Computed values

[PBE+D3(BJ)] NbMoSe2Te2 (space group P-6m2), at 4.5 GPa: calculated VBM–CBM gap = 0.00 eV
[DFT (PBEsol)] Ag (space group Im-3m): calculated VBM–CBM gap = 0.00 eV; vs observed: Ag (Fm-3m): band gap 0 eV (a metal, no gap)
[GW (G₀W₀@PBE)] GeSiO4 (space group Cmmm), +2% biaxial strain in the (100) plane, other dimensions held: calculated VBM–CBM gap = 4.76 eV
[PBE+D3(BJ)+SOC] CuInSn (space group Cm): calculated VBM–CBM gap = 0.00 eV
[WC] cubic RbPbI3 (space group Pm-3m): calculated VBM–CBM gap = 1.32 eV
[hybrid DFT (HSE06)] Hg3S2Se (space group Cc): calculated VBM–CBM gap = 0.21 eV
[r2SCAN+rVV10] InAl4Sb5 (space group R3m), at 3 GPa: calculated VBM–CBM gap = 1.04 eV
[HSEsol] TiSiO4 (space group F-43m): calculated VBM–CBM gap = 5.65 eV